Simulation summary

Task: estimate the r2SCAN result for a (01-14)-oriented surface of MgZr5Ru6 in P-3m1, no. 164.
Answer: surface energy 2.36 J/m²

Task: estimate the HSE06 result for Ba2BiTaO6 in C2/m.
Answer: computed least direct gap 3.60 eV and computed band gap with spin-orbit coupling 2.91 eV
In experiments on Ba2BiTaO6 (R-3), the band gap is 3.2 eV (film, 40 nm, optical absorption).

Task: estimate the HSE06 result for Cs2PdCl6 (cesium hexachloropalladate(IV)) in Fm-3m, no. 225.
Answer: computed least direct gap 2.50 eV

Task: estimate the r2SCAN result for a (10-13)-oriented surface of BaAgZn in P6_3/mmc, no. 194.
Answer: surface energy 0.57 J/m²

Q: What does r2SCAN give for MgMn2Sb2 in P-3m1?
A: The free path beyond which half of the heat is carried at 300 K by the Boltzmann equation in r2SCAN is 11.2 nm and the share of the heat-carrying phonons' scattering that is by four-phonon collisions at 300 K by the Boltzmann equation in r2SCAN is 11.5 %.

Task: estimate the r2SCAN result for Bi6NbO12 in R-3, no. 148.
Answer: ratio of the second-greatest to the greatest of the three principal plasma energies 1, share of sunlight that a flat surface absorbs 81 %, transmittance of daylight through a film 10 nm thick 88 %, plasmonic quality −ε1/ε2 at 633 nm 0.00, reflectance at 633 nm 16 % and contrast of the reflectance between polarisations at 633 nm 1 points

Q: What does r2SCAN+rVV10 give for MgAl2SiN4 in I-42m, no. 121?
A: The shear modulus is 120 GPa and the Young's modulus is 300 GPa.

Task: estimate the AMSET without the carriers' screening of phonons (r2SCAN's bands fitted to HSE06's, without spin-orbit coupling) result for Ga4Sb3As in P-43m, no. 215 (temperature: 900, bands: hse06, carriers: electrons, doping: 19).
Answer: share of polar phonons in the pure crystal's scattering of electrons at 900 K 69 %, rate at which polar phonons scatter electrons in the pure crystal at 900 K 14.9 per ps and Seebeck coefficient with 10¹⁹ electrons per cm³ at 900 K by AMSET -200 μV/K

Task: estimate the G0W0@HSE06 result for V3MoO6 in R3, no. 146 (start: HSE06).
Answer: band gap by G0W0 from HSE06 2.07 eV, least direct gap within one spin by G0W0 from HSE06 2.12 eV, splitting of the conduction edge between the spins by G0W0 from HSE06 0.00 eV and splitting of the valence edge between the spins by G0W0 from HSE06 0.00 eV

Q: What does r2SCAN give for Mn3Ir in P6_3/mmc, no. 194?
A: The formation energy is -0.34 eV per atom.

Task: estimate the r2SCAN+U result for LaCu3Cr4O12 in Im-3, no. 204.
Answer: bulk modulus 222 GPa

Q: What does r2SCAN+U give for a (01-12)-oriented surface of CuFeO3 in R-3, no. 148?
A: The ionization potential is 6.10 eV.

Task: estimate the r2SCAN result for Mn3Ir5 in Cmmm, no. 65.
Answer: density 16.97 g/cm³, energy above competing phases 36 meV/atom, cohesive energy 5.97 eV/atom and states at Fermi level 0.77 per eV per atom

Task: estimate the Boltzmann equation in r2SCAN result for Sc2SiTe in R-3m, no. 166 (remark: without scattering by electrons; metallic, and in good metals electrons carry most of the heat; the lattice part leaves out scattering by electrons, so may be too high).
Answer: electronic thermal conductivity by Wiedemann Franz at 300 K (r2SCAN) 34.00 W/(m K), ratio of the lattice thermal conductivity in r2SCAN at 300 K in the best direction to that in the worst 1.03, lattice thermal conductivity in r2SCAN at 300 K in the worst direction 8.75 W/(m K) and mean lattice thermal conductivity at 300 K by the Boltzmann equation in r2SCAN 8.94 W/(m K)

Task: estimate the HSE06 result for CoSeI in Pmmn, no. 59.
Answer: computed least direct gap 0.70 eV

Task: estimate the r2SCAN, for the best-conducting or the mean polarisation result for Ba3CuZn3 in Imm2, no. 44.
Answer: energy of the lowest plasmon for the best-conducting or the mean polarisation 7.40 eV

Q: What does strained cells' levels (r2SCAN, without spin-orbit coupling) give for MgZn2P2 in P-3m1, no. 164?
A: The holes' deformation potential is 2.4 eV.

Task: estimate the r2SCAN result for La2SnTe in R-3m, no. 166.
Answer: computed band gap 0.00 eV

Task: estimate the r2SCAN result for ScRh3Ge2 in P6_3/mmc, no. 194.
Answer: resistivity at 300 K of a square wire 8 nm wide in r2SCAN, with any correction for spin-orbit coupling 16.9 μΩ cm, Drude lifetime of the electrons at 300 K in r2SCAN, with any correction for spin-orbit coupling 16.2 fs, phonon-limited resistivity at 77 K by Ziman's formula in r2SCAN, with any correction for spin-orbit coupling 1.86 μΩ cm, plasma energy in r2SCAN 5.10 eV, rise of the phonon-limited resistivity with temperature at 300 K in r2SCAN, with any correction for spin-orbit coupling 0.361 % per K and ratio of the highest to the lowest resistivity by direction in r2SCAN, with any correction for spin-orbit coupling 5.06

Task: estimate the Meep, on PBEsol result for Zr5CuIn3 in P6_3/mcm, no. 193 (gap: HSE06).
Answer: mask's difference in best focus between two pitches 6.8 nm and contrast of the mask's dense lines 93.7 %

Task: estimate the r2SCAN result for the (110) surface of YAu in Cmcm.
Answer: surface energy 1.17 J/m²

Task: estimate the HSE06 result for Sc2GeTe4 in C2/m, no. 12.
Answer: computed least direct gap 1.58 eV and computed band gap with spin-orbit coupling 1.23 eV

Q: What does AMSET (on r2SCAN+U's bands) give for Cu2MgO4 in I4_1/amd, no. 141?
A: The mobility of electrons in the photodiode is 20.0 cm²/(V s) and the mobility of holes in the photodiode is 4.6 cm²/(V s).

Q: What does r2SCAN+U give for triclinic bismuth nickelate (remark: without scattering by spins)?
A: The lattice thermal conductivity along a at 300 K by the Boltzmann equation in r2SCAN+U is 3.51 W/(m K), the lattice thermal conductivity along b at 300 K by the Boltzmann equation in r2SCAN+U is 2.98 W/(m K), the lattice thermal conductivity along c at 300 K by the Boltzmann equation in r2SCAN+U is 3.04 W/(m K), the lattice thermal conductivity in its best direction at 300 K by the Boltzmann equation in r2SCAN+U is 3.86 W/(m K) and the mean lattice thermal conductivity with one isotope of each element at 300 K by the Boltzmann equation in r2SCAN+U is 3.19 W/(m K).

Task: estimate the r2SCAN, of the electrons alone, at long wavelengths result for AlGeSe3 in P-31m, no. 162.
Answer: birefringence 0.808 and refractive index 2.752

Q: What does G0W0@r2SCAN give for AuAl in Pnma, no. 62?
A: The lifetime of electrons at 2 eV by G0W0 is 14.5 fs, the inelastic mean free path of electrons at 2 eV by G0W0 is 16.1 nm, the inelastic mean free path of electrons at 5 eV by G0W0 is 3.3 nm, the lifetime of holes at 2 eV by G0W0 is 17.2 fs and the inelastic mean free path of holes at 2 eV by G0W0 is 13.4 nm.

Q: What does Boltzmann equation in r2SCAN give for Cu2MgSiS4 in I-42m?
A: The ratio of the best direction's lattice thermal conductivity to the worst's at 300 K by the Boltzmann equation in r2SCAN is 1.25, the lattice thermal conductivity in its worst direction at 300 K by the Boltzmann equation in r2SCAN is 5.05 W/(m K), the mean width of the phonons, as a share of their frequency, in r2SCAN at 300 K is 2.7 % and the mean lattice thermal conductivity at 300 K by the Boltzmann equation in r2SCAN is 5.90 W/(m K).

Q: What does perturbation theory (r2SCAN) give for CsBe4P3 in P4/mmm, no. 123?
A: The electronic permittivity, as AMSET was given it is 7.4.

Task: estimate the r2SCAN+rVV10 result for the (210) surface of NaIn2Ga in P4/mmm.
Answer: surface energy 0.50 J/m²

Task: estimate the HSE06+D3 result for Sb2TeSe2 in R3m.
Answer: computed least direct gap 0.47 eV, computed band gap with spin-orbit coupling 0.00 eV, density 6.53 g/cm³ and energy above competing phases 7 meV/atom

Q: What does r2SCAN give for Li2CdO2 in P-3m1, no. 164?
A: The net magnetic moment is 0.00 μB per atom.

Task: estimate the r2SCAN+U result for Sr9Ni7O21 in R-3c, no. 167.
Answer: density 5.49 g/cm³ and energy above competing phases 3 meV/atom